When HfTaTc2 in Fm-3m is calculated with r2SCAN, the enthalpy of formation is -0.56 eV/atom.
We ran r2SCAN on W2ZrMn2I14 in P1 and found that its enthalpy of formation is -0.56 eV/atom.
When BiCsF4 in R-3m is calculated with r2SCAN, the enthalpy of formation is -2.73 eV/atom.
When In2Ni5Si6O20 in P-1 is calculated with r2SCAN+U, the enthalpy of formation is -2.33 eV/atom.
When ZnNi3 in I4/mmm is calculated with r2SCAN, the enthalpy of formation is -0.11 eV/atom.
When stannous metaphosphate in C2 is calculated with PBE, the enthalpy of formation is -1.95 eV/atom.
When ilmenite-type zinc tin trioxide in R-3 is calculated with r2SCAN, the enthalpy of formation is -1.72 eV/atom.
When PdRuAc2 in Fm-3m is calculated with r2SCAN, the enthalpy of formation is -0.31 eV/atom.
We ran r2SCAN on Rh4EuAs3 in P4/mmm and found that its enthalpy of formation is -0.77 eV/atom.
When ZrLaSi in P4/nmm is calculated with r2SCAN, the enthalpy of formation is -0.65 eV/atom.
We ran r2SCAN on BiLa4O4Br in C2/m and found that its enthalpy of formation is -3.14 eV/atom.
We ran r2SCAN on Mn3MgLi2O6 in C2/m and found that its enthalpy of formation is -2.20 eV/atom.
When AuLa2LiO6 in P2_1/c is calculated with PBE, the enthalpy of formation is -2.08 eV/atom.
When NaSbTeO6 in P2_1 is calculated with r2SCAN, the enthalpy of formation is -1.38 eV/atom.
We ran r2SCAN+U on Mn2LiNa3O6 in C2/m and found that its enthalpy of formation is -2.03 eV/atom.
When MgMn2Pt4Sn in Cmmm is calculated with PBE, the enthalpy of formation is -0.51 eV/atom.
We ran r2SCAN on Os2SrGe2 in I4/mmm and found that its enthalpy of formation is -0.26 eV/atom.
When FeRhF6 in R-3 is calculated with r2SCAN+U, the enthalpy of formation is -2.21 eV/atom.
When VIr7 in P4/mmm is calculated with PBE, the enthalpy of formation is -0.21 eV/atom.
When YbLiAs in P6_3/mmc is calculated with PBE, the enthalpy of formation is -0.99 eV/atom.
When Sr7Cr2H2O9 in Immm is calculated with r2SCAN+U+rVV10, the enthalpy of formation is -2.60 eV/atom.
We ran r2SCAN on Fe4Li7S8 in Cm and found that its enthalpy of formation is -1.03 eV/atom.
Experimentally, VKCl3 (phase not stated) has a formation enthalpy of -235.1 kcal/mol. When VKCl3 in P6_3/mmc is calculated with r2SCAN, the enthalpy of formation is -1.95 eV/atom.
When molybdenum(IV) oxybromide in Immm is calculated with r2SCAN+U+rVV10, the enthalpy of formation is -1.16 eV/atom.
We ran r2SCAN+rVV10 on SbO2F in Pnnm and found that its enthalpy of formation is -1.76 eV/atom.
When BeB2O4 in I-4 is calculated with PBE, the enthalpy of formation is -2.43 eV/atom.
When GaCoU in P-62m is calculated with PBE, the enthalpy of formation is -0.32 eV/atom.
We ran PBE on Rb2Ca2O13 in Pm and found that its enthalpy of formation is -0.95 eV/atom.
We ran r2SCAN on Ta2Co4RhIr in P4/mmm and found that its enthalpy of formation is -0.28 eV/atom.
When YAl2 (Fd-3m) is measured, the formation enthalpy is -0.554 eV per atom (give or take 0.026, at 298 K, by high-temperature Calvet calorimetry). We ran r2SCAN on cubic Laves phase yttrium dialuminide and found that its enthalpy of formation is -0.58 eV/atom.
When BeCu2O3 in Cmc2_1 is calculated with r2SCAN, the enthalpy of formation is -1.30 eV/atom.
When CrNbH7 in C2/c is calculated with r2SCAN, the enthalpy of formation is -0.01 eV/atom.